DFT results

Q: What does DFT-r2SCAN give for C_N (next to 4 Sc and 2 Y) in Sc4YN5 in C2/m (with 10% carbon)?
A: The lattice constant a is 10.79 Å, the lattice constant b is 3.252 Å, the lattice constant c is 7.994 Å, the mean distance from the doped site to its 6 nearest neighbours is 2.339 Å and the change in volume per atom is 1.220 %.

Task: estimate the DFT-PBEsol result for Zn substituting for Al in NiAl in R-3m (1 in 16).
Answer: lattice constant a 2.696 Å, lattice constant c 11.60 Å, mean distance from the doped site to its 12 nearest neighbours 2.588 Å and change in volume per atom -0.293 %

Q: What does DFT-PBE give for RhCuAl4 in I422?
A: The lattice constant a is 6.048 Å, the lattice constant c is 5.043 Å, the density is 4.940 g/cm³, the mean distance to the nearest neighbour is 2.568 Å and the shortest distance between two atoms is 2.521 Å.

Q: What does DFT (LDA) give for Cr substituting for Nb in TaNbC2 in R-3m (1 in 7)?
A: The lattice constant a is 3.118 Å, the lattice constant c is 15.25 Å, the mean distance from the doped site to its 6 nearest neighbours is 2.172 Å and the change in volume per atom is -1.434 %.

Q: What does PBE+D3(BJ) give for Sb_Te in Hf3SSe4Te in P3m1 (on 1 of 4 sublattice sites)?
A: The lattice constant a is 3.700 Å, the lattice constant c is 18.50 Å, the mean distance from the doped site to its 3 nearest neighbours is 2.954 Å and the change in volume per atom is -0.483 %.

Task: estimate the DFT-r2SCAN result for ordered Ga0.75Al0.25P0.875As0.125 in P3m1.
Answer: lattice constant a 3.864 Å and lattice constant c 25.48 Å

Task: estimate the DFT-PBE result for Sn substituting for Si (next to 2 Pd, 4 Pt and 2 Si) in PtPdSi2 in Pmc21 (under +2.4% of biaxial strain in the (010) plane (on the ordered crystal's own axes), 25% Sn).
Answer: lattice constant a 3.642 Å, lattice constant b 6.303 Å, lattice constant c 5.759 Å, mean distance from the doped site to its 8 nearest neighbours 2.808 Å and change in volume per atom 6.041 %

Q: What does DFT-PBEsol give for S substituting for Sb (next to 3 Ga and 1 In) in InGaAsSb in Pm (12.5% S)?
A: The lattice constant a is 6.077 Å, the lattice constant b is 4.288 Å, the lattice constant c is 8.607 Å, the mean distance from the doped site to its 4 nearest neighbours is 2.549 Å and the change in volume per atom is -1.118 %.

Task: estimate the DFT-PBEsol result for S_Cl in Pt2NCl in P-4m2 (on 1 of 8 sublattice sites).
Answer: lattice constant a 3.049 Å, lattice constant c 6.422 Å, mean distance from the doped site to its 4 nearest neighbours 2.343 Å and change in volume per atom -0.552 %

Q: What does DFT-PBEsol give for Ni3Sn4 in C2/m?
A: The lattice constant a is 12.12 Å, the lattice constant b is 4.034 Å, the lattice constant c is 5.188 Å, the density is 8.839 g/cm³, the mean distance to the nearest neighbour is 2.571 Å and the β of the conventional cell is 105.4 °.
Measurements on it find a = 12.214, b = 4.06, c = 5.219 Å (diffraction, on the paper's own axes) and a density of 8.64 g/cm³.

Task: estimate the DFT-PBE result for Sn_Si in Si4GeC3 in P-43m (on 1 of 16 sublattice sites).
Answer: lattice constant a 4.738 Å, mean distance from the doped site to its 4 nearest neighbours 2.276 Å and change in volume per atom 2.491 %

Task: estimate the DFT (LDA) result for Ir5Co3Al8 in Amm2.
Answer: lattice constant a 2.928 Å, lattice constant b 5.841 Å and lattice constant c 23.23 Å

Task: estimate the DFT-PBEsol result for ordered Ge0.75Sn0.25 in P3m1.
Answer: lattice constant a 4.152 Å and lattice constant c 6.877 Å

Task: estimate the rev-vdW-DF2 result for PbSnS2 in P21/m.
Answer: lattice constant a 4.248 Å, lattice constant b 4.130 Å, lattice constant c 11.79 Å, density 6.316 g/cm³, mean distance to the nearest neighbour 2.731 Å and β of the conventional cell 97.63 °
In experiments on PbSnS2 (teallite, Pnma), the density is 6.48 g/cm³ (from X-ray cell).

Task: estimate the PBE+D3(BJ) result for Zr_Sn in SnPtSe4 in P-3m1 (on 1 of 4 sublattice sites).
Answer: lattice constant a 3.804 Å, lattice constant c 10.74 Å, mean distance from the doped site to its 6 nearest neighbours 2.686 Å and change in volume per atom -0.189 %

Task: estimate the DFT-PBE result for ReFe3 in P63/mmc.
Answer: lattice constant a 5.083 Å and lattice constant c 4.048 Å